Ba6PtRu2O12Cl2 (P-3m1): calculated and measured properties

### Volume
| source | value | notes |
|---|---|---|
| r2SCAN | 19.35 Å³/atom | calculated |
| expt. | 19.04 Å³/atom | diffraction |